Computed values

Within HSE06 hybrid DFT, Bi4OSe4Te (Cm) is found to have a computed band-gap energy of 0.56 eV. ordered Sn0.75Si0.25 (R3m) was studied in r2SCAN meta-GGA, where its computed band-gap energy equals 0.00 eV. cubic Y2O3 (Ia-3) (at 4 GPa) was studied in HSE06@PBE, where its computed band-gap energy equals 5.89 eV. In the lab, Y2O3 (cubic, Ia-3) at ambient pressure shows a band gap of 5.6 eV. LiBiGe2O6 (P4/mmm) was studied in HSE06 hybrid DFT, where its computed band-gap energy equals 2.20 eV. Within GW (G₀W₀@PBE), ordered Hf0.5Zr0.5S2 (Cmmm) is found to have a computed band-gap energy of 1.05 eV. TiMoGe2 (P-6m2) (biaxially strained by +2.4% in the (0001) plane, cell otherwise fixed) was studied in PBEsol+SOC, where its computed band-gap energy equals 0.00 eV. Within DFT (PBEsol), La2Ru6InSi3 (Pmm2) (uniaxial [001] strain of +3%, laterally clamped) is found to have a computed band-gap energy of 0.00 eV. Pb3S2Se (P-3m1) was studied in HSE06@PBE, where its computed band-gap energy equals 0.60 eV. Within GW (G₀W₀@PBE), barium titanate (BaTiO3) (Amm2) (-3% (001) biaxial strain) is found to have a computed band-gap energy of 3.94 eV. Measurements on BaTiO3 (perovskite) find a band gap of 3.2 eV (approximate, undoped). KLiTaNbO6 (R3) was studied in SCAN, where its computed band-gap energy equals 3.25 eV. TiSn2S3Se3 (P3m1) (biaxially strained by +2.4% in the (0001) plane, cell otherwise fixed) was studied in optB86b-vdW, where its computed band-gap energy equals 0.27 eV. ScInN2 (R-3m) (+1.5% uniaxial strain along [0001]) was studied in HSEsol+SOC, where its computed band-gap energy equals 2.84 eV. Within PBE+D3(BJ), MoSSe (P63mc) (-0.8% [1-100] uniaxial strain) is found to have a computed band-gap energy of 0.69 eV. In the lab, MoSSe (P3m1) shows an optical gap of 1.78 eV (film, 1 layer, 0 K, photoluminescence of the neutral exciton). Within GW (G₀W₀@PBE), HfTi2GeO8 (Pmm2) is found to have a computed band-gap energy of 3.89 eV. ordered Hg0.25Mg0.75S0.75Se0.25 (P3m1) was studied in HSE06@PBE, where its computed band-gap energy equals 1.62 eV. Within DFT (PBEsol), Ag2MnN2 (P-3m1) is found to have a computed band-gap energy of 0.00 eV. B2AlP2As (P3m1) (+1.2% [0001] uniaxial strain) was studied in TPSS, where its computed band-gap energy equals 0.54 eV. MnFePtCo5 (Pmmm) (+1% uniaxial strain along [010]) was studied in SCAN, where its computed band-gap energy equals 0.00 eV. An atomically thin sheet of TaWTe3S was studied in DFT (PBEsol), where its computed band-gap energy equals 0.00 eV. ordered Al0.5Ga0.5P0.5As0.5 (Cm) was studied in PBE0, where its computed band-gap energy equals 2.74 eV. ordered Al1.5Ga0.5O3 (Cm) (-1.5% (010) biaxial strain) was studied in HSE06@PBE, where its computed band-gap energy equals 5.93 eV. As measured, Al1.5Ga0.5O3 (alloy, R-3c) has a band gap of 7.88 eV (film, XPS energy-loss onset). Al3AsSb2 (Imm2) was studied in PBE0@PBE, where its computed band-gap energy equals 2.34 eV. Tl3SbS3 (R3m) was studied in GW (G₀W₀@PBE), where its computed band-gap energy equals 1.76 eV. In experiments on it, the band gap is 1.48 eV (direct). Within HSE06@PBE, Nb2O5 (P2/m) is found to have a computed band-gap energy of 3.56 eV. Experiment gives it a band gap of 3.1 eV (monoclinic, powder, diffuse reflectance spectroscopy).